Cr5Rh6Pt (space group Immm, #71) by r2SCAN -> average volume per atom 14 Å³/atom
Ba3GdRu2O9 (space group P63/mmc, #194) by r2SCAN -> average volume per atom 15 Å³/atom; vs experimental value: volume 14.73 Å³/atom (diffraction)